Simulation summary

cadmium hafnate (CdHfO3) in R3, no. 146, R3 atomic arrangement with 88% mixed pairs by HSE06 -> atomic volume 12.9 Å3/atom
Mg3MoO6 in C2/m by PBEsol -> atomic volume 10.5 Å3/atom
lutetium tantalate (LuTaO4) in I41/amd, no. 141 by MACE-MPA-0+D3(BJ) (machine-learned potential) -> atomic volume 14.1 Å3/atom [measured: LuTaO4 (P2/c): volume = 11.92 Å³/atom (diffraction)]
RuCu4Al5 in C2/m by MACE-MPA-0 (machine-learned potential) -> atomic volume 14.3 Å3/atom
MgSe in R-3m by r2SCAN+D3(BJ) -> atomic volume 28.6 Å3/atom
BaTl2MoWO8 in R3m, no. 160 by PET-OMAD-S (machine-learned potential) -> atomic volume 17.8 Å3/atom
barium pyroarsenate (Ba2As2O7) in C2/m, no. 12 by HSE06 -> atomic volume 18.5 Å3/atom
LuCr4Cu3O12 in Im-3, no. 204 by PBEsol -> atomic volume 9.3 Å3/atom
Sc4PtNi2Ga in R-3m by HSE06 -> atomic volume 17.1 Å3/atom
ScIn3AlN5 in Imm2, no. 44 by r2SCAN -> atomic volume 14.2 Å3/atom
Gd2C in R-3m by MACE-MPA-0 (machine-learned potential) -> atomic volume 23.7 Å3/atom
Ag12In3Sn in P4/mmm, no. 123 by r2SCAN -> atomic volume 18.5 Å3/atom